Compound, Symmetry, System, Functional, Result, observed
C40 tantalum disilicide, -, -, r2SCAN, "near-Fermi-level density of states (DOS, window half-width ≈ 0.2 eV) 0.329 states/eV per atom; isotropic shear modulus μ (Hill approximation) 157.0 GPa; Hill Young's modulus EH 371.8 GPa; elastic stiffness constant C11 384.3 GPa; elastic stiffness constant C12 75.21 GPa; elastic stiffness constant C13 92.18 GPa", "shear modulus 151 GPa (295 K, resonant ultrasound spectroscopy), Young's modulus 357 GPa, C11 375.3 GPa (resonant ultrasound spectroscopy), C12 78.4 GPa (resonant ultrasound spectroscopy), C13 90.1 GPa (resonant ultrasound spectroscopy)"
hcp Cd, P63/mmc, -, LAK, "near-Fermi-level density of states (DOS, window half-width ≈ 0.2 eV) 0.239 states/eV per atom; average band velocity magnitude at EF 12.69 10⁵ m/s", -
NbRu, "P4/mmm, no. 123", "+1% uniaxial strain along [110], other dimensions held", PBEsol, "near-Fermi-level density of states (DOS, window half-width ≈ 0.2 eV) 1.167 states/eV per atom; average band velocity magnitude at EF 4.605 10⁵ m/s; elastic strain energy 1.219 meV/atom; uniaxial normal stress (compression negative) 3.313 GPa", -
ThCr2Si2-type Ba-122, -, "+2.4% biaxial strain in the (001) plane, other dimensions held", LDA, "near-Fermi-level density of states (DOS, window half-width ≈ 0.2 eV) 0.608 states/eV per atom", -
Ge2TaTi, "Cmmm, no. 65", -, revPBE, "near-Fermi-level density of states (DOS, window half-width ≈ 0.2 eV) 0.501 states/eV per atom; average band velocity magnitude at EF 4.470 10⁵ m/s", -
Zr2V2WRe, C2/m, -, PBEsol, "near-Fermi-level density of states (DOS, window half-width ≈ 0.2 eV) 0.803 states/eV per atom", -
lutetium nickel borocarbide, "I4/mmm, no. 139", -, r2SCAN, "near-Fermi-level density of states (DOS, window half-width ≈ 0.2 eV) 0.474 states/eV per atom", -
CsCl-type HgLi, -, "+1.5% uniaxial strain along [110], other dimensions held", rVV10, "near-Fermi-level density of states (DOS, window half-width ≈ 0.2 eV) 0.328 states/eV per atom; average band velocity magnitude at EF 11.24 10⁵ m/s; elastic strain energy 0.691 meV/atom; uniaxial normal stress (compression negative) 0.779 GPa", -
MoReSe4, P-6m2, at 3 GPa, PBE, "near-Fermi-level density of states (DOS, window half-width ≈ 0.2 eV) 0.527 states/eV per atom", -
MoReS4, "P-6m2, no. 187", at 0.5 GPa, rev-vdW-DF2, "near-Fermi-level density of states (DOS, window half-width ≈ 0.2 eV) 0.605 states/eV per atom", -
1T-titanium diselenide, -, -1% biaxial strain in the (0001) plane, vdW-DF-cx, "near-Fermi-level density of states (DOS, window half-width ≈ 0.2 eV) 0.292 states/eV per atom; average band velocity magnitude at EF 3.913 10⁵ m/s; elastic strain energy 2.027 meV/atom; half-trace of the in-plane stress tensor (compression negative) -1.377 GPa", -
TiMoN2, P-6m2, -0.5% biaxial strain in the (0001) plane, r2SCAN, "near-Fermi-level density of states (DOS, window half-width ≈ 0.2 eV) 0.482 states/eV per atom; elastic strain energy 0.393 meV/atom; half-trace of the in-plane stress tensor (compression negative) -2.075 GPa", -